First-principles data

[r²SCAN] orthorhombic LuAcS₃ [Cmcm, no. 63], lattice fixed to that of AcLuSe₃ (remark: without LO-TO splitting): highest-frequency Γ mode without LO–TO splitting = 287 1/cm
[PET-OMAD-S (machine-learned potential)] tetragonal Pb₂CdSeTe₂ [I4̄m2, no. 119], lattice fixed to that of CdHg₂SeTe₂ (remark: without LO-TO splitting): highest-frequency Γ mode without LO–TO splitting = 204 1/cm
[HSE06+D3] ScBrI2 [C2/m], at 3 GPa (remark: without LO-TO splitting): highest-frequency Γ mode without LO–TO splitting = 283 1/cm
[r²SCAN] AuInS2 [I-42d] (remark: without LO-TO splitting): highest-frequency Γ mode without LO–TO splitting = 312 1/cm
[GGA-PBEsol] rhombohedral CdMg₃Se₄ [R3̄m, no. 166], lattice fixed to that of Mg₃ZnSe₄ (remark: without LO-TO splitting): highest-frequency Γ mode without LO–TO splitting = 335 1/cm
[r²SCAN] hexagonal ScCsS₂ [P6₃/mmc, no. 194], -3% uniaxial deformation along [11̄00] (remark: without LO-TO splitting): highest-frequency Γ mode without LO–TO splitting = 372 1/cm
[PET-OMat-S (machine-learned potential)] tetragonal CoLaP [I4₁md, no. 109] (remark: without LO-TO splitting): highest-frequency Γ mode without LO–TO splitting = 318 1/cm
[MACE-MPA-0 (machine-learned potential)] cubic GaCa₃O [Pm3̄m, no. 221] (remark: without LO-TO splitting): highest-frequency Γ mode without LO–TO splitting = 264 1/cm
[r²SCAN] rhombohedral Na₃Rb₂CsP₂ [R3̄m, no. 166], lattice fixed to that of CsRb₂Na₃As₂ (remark: without LO-TO splitting): highest-frequency Γ mode without LO–TO splitting = 290 1/cm
[HSE] tetragonal Co₂CdP₂ [I4/mmm, no. 139] (remark: without LO-TO splitting): highest-frequency Γ mode without LO–TO splitting = 519 1/cm
[r²SCAN] tetragonal AuRu [P4/nmm, no. 129] (remark: without LO-TO splitting): highest-frequency Γ mode without LO–TO splitting = 262 1/cm
[HSE] Heusler GaMnCo₂ [Fm3̄m, no. 225], +4.5% axial strain along [111] at fixed cross-section (remark: doubtful; without LO-TO splitting): highest-frequency Γ mode without LO–TO splitting = 246 1/cm [experimental value: GaMnCo2 (Fm-3m): highest zone-centre phonon 260 cm⁻¹ (film, room-temperature infrared reflectance and transmittance)]
[PET-MAD-S 1.6 (machine-learned potential)] ScRh3B2 [P6/mmm] (remark: without LO-TO splitting): highest-frequency Γ mode without LO–TO splitting = 644 1/cm
[HSE06+D3(BJ)] rhombohedral TaS₂ [R3̄m, no. 166], +4.5% shear deformation between [112̄0] and [11̄00] (remark: without LO-TO splitting): highest-frequency Γ mode without LO–TO splitting = 402 1/cm [experimental value: unstrained TaS2 (2H, P63/mmc): highest zone-centre phonon 400 cm⁻¹ (Raman spectroscopy)]
[GGA-PBEsol] AuCuIn2Te4 [I-42m] (remark: without LO-TO splitting): highest-frequency Γ mode without LO–TO splitting = 175 1/cm
[GGA-PBEsol] hexagonal CoIrNb [P6₃/mmc, no. 194], 8 GPa (remark: without LO-TO splitting): highest-frequency Γ mode without LO–TO splitting = 270 1/cm
[MACE-MPA-0 (machine-learned potential)] TiAu2 [I4/mmm] (remark: without LO-TO splitting): highest-frequency Γ mode without LO–TO splitting = 201 1/cm
[HSE] trigonal Ga₂Ru₂Ge [P3̄m1, no. 164] (remark: without LO-TO splitting): highest-frequency Γ mode without LO–TO splitting = 261 1/cm
[r²SCAN] orthorhombic MgSiPAs [I2₁2₁2₁, no. 24] (remark: without LO-TO splitting): highest-frequency Γ mode without LO–TO splitting = 464 1/cm
[SOGGA] hexagonal LuRbS₂ [P6₃/mmc, no. 194] (remark: without LO-TO splitting): highest-frequency Γ mode without LO–TO splitting = 289 1/cm
[SevenNet-l3i5+D3(BJ) (machine-learned potential)] tetragonal AlInCu₂Se₄ [I4̄, no. 82] (remark: without LO-TO splitting): highest-frequency Γ mode without LO–TO splitting = 346 1/cm
[SevenNet-0 (machine-learned potential)] monoclinic TaBiSrBaO₆ [Cm, no. 8] (remark: without LO-TO splitting): highest-frequency Γ mode without LO–TO splitting = 732 1/cm
[EAM (force field)] cubic Ni₂Ti [Fd3̄m, no. 227] (remark: without LO-TO splitting): highest-frequency Γ mode without LO–TO splitting = 404 1/cm
[DFT-LDA] L21 Co₂FeGe (remark: without LO-TO splitting): highest-frequency Γ mode without LO–TO splitting = 255 1/cm